Computed values

formula  symmetry  theory  result  experimental value
potassium beryllium phosphide K4BeP2  I4/mmm, tetragonal  r2SCAN+rVV10  magnetic moment 0.00 μB per atom  -
Zn(OH)2  Cmc21  r2SCAN+rVV10  formation energy -1.27 eV per atom  Zn(OH)2 (ε, P212121): formation enthalpy -153.74 kcal/mol (298.15 K)
Ni2AlSi3  Pn-3m  DFT (r2SCAN)  calculated band gap 0.00 eV  -
Hg2GeTe4  I-42m, tetragonal  r2SCAN+rVV10  density 6.87 g/cm³; energy above competing phases 23 meV/atom; cohesive energy 2.33 eV/atom  -
iron cobalt osmium germanide FeCoOsGe  F-43m, cubic  DFT (r2SCAN)  magnetic moment 1.25 μB per atom  -
NiAs-type CuSn  -  rev-vdW-DF2  formation energy -0.04 eV per atom  -
rutile FeF2  P42/mnm, tetragonal  PBEsol+U+V  d share of the valence-band top by PBEsol+U+V 89 %; mean U by linear response 6.66 eV; mean V to the ligands by linear response 1.05 eV  -
FeVO2(OH)2  Fdd2, orthorhombic  hybrid DFT (HSE06)  largest atomic moment 3.98 μB; magnetisation 0.00 T  -
barium strontium chloride BaSr2Cl6  Immm, orthorhombic  r2SCAN+rVV10  density 3.30 g/cm³; energy above competing phases 20 meV/atom; cohesive energy 4.50 eV/atom  -
Lu2O2(SO3)  Cc, monoclinic  DFT (r2SCAN)  density 7.84 g/cm³; energy above competing phases 108 meV/atom; cohesive energy 6.09 eV/atom  -
bismuth iron oxide BiFeO3  P213, cubic  r2SCAN+U  magnetic moment 0.00 μB per atom  BiFeO3 (perovskite): saturation moment per atom 0.01 μB (in a saturating field, 5 K, weak ferromagnetism of canted antiferromagnet, epitaxial film, SQUID magnetometry)
calcium cobalt nickel antimonide Ca6Co9Ni4Sb  I4/mcm, tetragonal  DFT (r2SCAN)  calculated band gap 0.00 eV  -
L12-ordered CoPt3  -  DFT (r2SCAN)  volume 14.5 Å³ per atom  volume 14.06 Å³/atom (diffraction)
LiGeBO4  I-4, tetragonal  hybrid DFT (HSE06)  calculated band gap 6.72 eV  -
TmMg3TlPb3  P63/mmc  DFT (r2SCAN)  density 8.50 g/cm³; states at Fermi level 0.368 per eV per atom  -
rubidium manganese sulfide RbMnS2  C2/m, monoclinic  DFT-PBE  volume 22.4 Å³ per atom  -
potassium platinum oxide K2Pt3O8  C2/m, monoclinic  r2SCAN+rVV10  density 6.77 g/cm³; energy above competing phases 38 meV/atom; cohesive energy 4.24 eV/atom; states at Fermi level 0.07 per eV per atom  -
TlFeF6  R-3  hybrid DFT (HSE06)  largest atomic moment 4.13 μB; magnetisation 0.00 T; lead of parallel spins over the best other order -10 meV per magnetic atom  -
TaO2I  Cmcm, orthorhombic  DFT (r2SCAN)  density 7.15 g/cm³; energy above competing phases -18 meV/atom; cohesive energy 6.07 eV/atom  -
FeCl2F  Cc, monoclinic  r2SCAN+U+rVV10  largest atomic moment 3.89 μB; magnetisation 0.00 T; lead of parallel spins over the best other order -129 meV per magnetic atom  -
potassium indium tin sulfide KInSn2S6  P1, triclinic  r2SCAN+rVV10  formation energy -0.74 eV per atom  -
sodium silver chloride Na4Ag3Cl7  I4/mmm, tetragonal  hybrid DFT (HSE06)  calculated least direct gap 4.51 eV  -
potassium vanadium fluoride KVF3  R-3m, rhombohedral  r2SCAN+U  largest atomic moment 2.25 μB; magnetisation 0.00 T; lead of parallel spins over the best other order -85 meV per magnetic atom  -
CrReO4F2  P1, triclinic  r2SCAN+U  density 5.75 g/cm³; energy above competing phases 8 meV/atom  -